- InGaP2 [P3m1]: PBEsol theoretical density 4.510 g/cm^3, mean nearest-neighbor separation 2.406 angstrom, cell parameter a 3.986 angstrom, lattice parameter c 6.595 angstrom, average distance from the In site to its 4 nearest neighbors 2.506 angstrom
- Pb4Te3Se [Pm-3m]: PBEsol Debye temperature from elastic constants 189.2 K
- anatase TiO2 [I41/amd]: MACE-MPA-0+D3(BJ) (machine-learned potential) formation energy from the elements -3.2 eV atom⁻¹; vs experimental value: formation enthalpy = -939.7 kJ/mol, or -3.246 eV/atom (anatase, 298 K)
- rock-salt strontium sulfide [Fm-3m], +1.2% (001) biaxial strain: PBEsol bulk modulus 49 GPa; vs experimental value: unstrained SrS (Fm-3m): bulk modulus = 58 GPa (powder)
- Tl [P63/mmc]: PBEsol bulk modulus 36 GPa; vs experimental value: bulk modulus = 35.9 GPa (298 K, isothermal)
- InScN2 [R-3m]: PET-OMat-S+D3(BJ) (machine-learned potential) Hill shear modulus 115.9 GPa, Hill-averaged Young's modulus 288.5 GPa, C11 364.0 GPa, C12 109.1 GPa, C13 97.95 GPa, C33 354.6 GPa
- Ba [Fm-3m]: PBEsol bulk modulus 8 GPa; vs experimental value: Ba (bcc, Im-3m): bulk modulus = 9.6 GPa
- ZrHfCSi [P4/mmm]: LDA density of states within about 0.2 eV of the Fermi energy 0.183 states/eV per atom, mean magnitude of the group velocity on the Fermi surface 4.268 10⁵ m/s
- ZnMgSe2 [P3m1], (0001) plane strained biaxially by -1.5%, remaining dimensions unchanged: revTPSS directionally averaged hole effective mass (harmonic mean) 0.375 m_e, E_strained − E_unstrained 6.537 meV/atom, average in-plane normal stress (+ tensile, − compressive) -1.972 GPa
- MoTi [Pm-3m]: EAM (force field) bulk modulus 178 GPa
- Sn5Ba [P6/mmm]: LDA volume 30 Å^3/atom
- aluminum arsenide (AlAs), uniaxially strained by +3% along [001]: GFN1-xTB (tight binding) min. optical phonon freq. at Γ (imag. as negative) 331.0 1/cm
- WMoCa2O8 [I-4]: PBEsol (remark: doubtful) directionally averaged hole effective mass (harmonic mean) 2.089 m_e
- NbTaN2 [P-3m1]: PET-MAD-S 1.6 (machine-learned potential) (remark: without LO-TO splitting) highest Γ-point phonon frequency 668 1/cm
- NiAs-type SnPt, at 6 GPa: PET-OMAD-S (machine-learned potential) (remark: without LO-TO splitting) highest Γ-point phonon frequency 205 1/cm
- hexagonal close-packed magnesium, (0001) plane strained biaxially by +1.5%, remaining dimensions unchanged: PBE ab-plane ρ × λ 9.806 10⁻¹⁶ Ω m², ρλ figure of merit for c-axis transport 8.992 10⁻¹⁶ Ω m², E_strained − E_unstrained 2.644 meV/atom, average in-plane normal stress (+ tensile, − compressive) 1.243 GPa